Calculated properties

Compound  Space group  System  Functional  Remark  Result  expt.
Fe3 La4 Mn1 Si4  P-4m2, no. 115  +3% equibiaxial strain in (110)  MACE-MPA-0 (machine-learned potential)  -  volume 21 Å³/atom  -
Al1 Cd1 In1 Se4  -  free-standing 2D crystal  DFT-PBE  -  mean electron effective mass 0.15 m_e  -
wurtzite ZnS  P63mc  -  DFT-PBEsol  -  shear modulus (Hill average) 33.78 GPa; Young's modulus (Hill average) 88.65 GPa; elastic constant C11 126.4 GPa; elastic constant C12 59.89 GPa; elastic constant C13 46.74 GPa  shear modulus = 33.3 GPa (single crystal), Young's modulus = 87.3 GPa (single crystal), C11 = 131.2 GPa, C12 = 59 GPa (single crystal, ultrasonic), C13 = 50.9 GPa
rhombohedral double perovskite Ba2BiTaO6  -  +2% equibiaxial strain in (0001)  PBE0@PBE  -  calculated smallest direct gap 4.367 eV  Ba2BiTaO6 (R-3): band gap = 3.2 eV (film, 40 nm, optical absorption)
Nb4FeSi  P4/mcc  -  DFT-PBE  -  formation energy -0.3 eV/atom  -
Cr5 Te8  C2/m, no. 12  +2% equibiaxial strain in (001)  DFT (LDA)  doubtful  density of states within about 0.4 eV of the Fermi level 0.492 states/eV per atom  -
CoNi4Si10  Immm  -1.2% biaxial strain in the (001) plane  DFT (LDA)  -  density of states within about 0.4 eV of the Fermi level 0.216 states/eV per atom  -
Al3 As1 Ga2 Sb4  Imm2, no. 44  -  PBE+D3  -  mean electron effective mass 0.15 m_e  -
Co2 Fe2 Pd1  I4mm, no. 107  +2.25% equibiaxial strain in (100)  EAM (force field)  -  volume 12 Å³/atom  -
Ba1 In1 P1  I41md, no. 109  under 1.5 GPa pressure  DFT-PBEsol  -  lattice constant a 4.744 Å; lattice constant c 14.92 Å; density 5.601 g/cm³; mean distance to the nearest neighbour 2.805 Å; shortest distance from Ba to its first shell of neighbours 3.318 Å; longest distance from Ba to its first shell of neighbours 3.639 Å  -
Cr2 P1 Pt1  C2, no. 5  -  DFT-PBE  -  lattice constant a 13.48 Å; lattice constant b 4.548 Å; lattice constant c 9.455 Å; β of the conventional cell 133.6 °  -
Rh2O3(II)-type diindium trioxide  -  -  revTPSS  -  mean electron effective mass 0.12 m_e  In2O3 (cubic, Ia-3): electron mass = 0.3 m_e
C2 N2 Nb3 Ti1  P3m1, no. 156  +1% equibiaxial strain in (0001)  DFT-r2SCAN  -  strain normal to the (0001) plane -0.300 %  -
F3 N3 Sc4  C2, no. 5  +2% [100] uniaxial strain  DFT-PBEsol  -  lattice constant a 10.34 Å; lattice constant b 4.997 Å; lattice constant c 5.646 Å; density 3.655 g/cm³; mean distance to the nearest neighbour 2.078 Å; shortest distance from N to its first shell of neighbours 2.045 Å  -
Al1 Ga1 In2 O6  P-6m2, no. 187  under 9 GPa pressure  DFT-PBE  -  lowest optical phonon at the zone centre (negative if imaginary) 88.46 cm⁻¹  -
boron nitride  P-6m2, no. 187  +0.8% equibiaxial strain in (0001)  rev-vdW-DF2  -  energy relative to the unstrained cell 3.632 meV/atom; mean in-plane stress, positive in tension 8.380 GPa  -
Ge1 Pb1 S1 Se1  Pm, no. 6  +2.4% equibiaxial strain in (001)  rev-vdW-DF2  -  longest distance from Se to its first shell of neighbours 3.214 Å; strain normal to the (001) plane -1.170 %  -
Co1 Ge2 Ni1  Pmc21, no. 26  constrained to the PdNiGe2 lattice  DFT-PBE  -  calculated band gap 0.0 eV  -
Co2FeSn  Fm-3m  on the lattice of Os2FeSn  DFT-PBEsol  doubtful: the average over energy may be far from the value at the Fermi level itself, and can even change the other way  density of states within about 0.2 eV of the Fermi level 0.569 states/eV per atom; mean Fermi velocity 3.422 10⁵ m/s; spin polarisation near the Fermi level -37.78 %  -
Ag6 Tl1 Zn1  P4/mmm, no. 123  -  PET-OMAD-S (machine-learned potential)  -  bulk modulus 92 GPa  -
Mg2 O6 Ti1 Zr1  P4mm, no. 99  -  DFT-PBE  -  calculated smallest direct gap 3.204 eV  -
Fe1 O3 P1  R3m, no. 160  -1.5% equibiaxial strain in (0001)  DFT-PBEsol  -  volume 12 Å³/atom  -
Ag2 Au3 Ni4 Sn3  P-3m1, no. 164  -  MACE-MPA-0 (machine-learned potential)  -  formation energy -0.1 eV/atom  -
Se1 Te1 V1  P3m1, no. 156  -  DFT (LDA)  -  net magnetic moment 0.1 μB/atom  -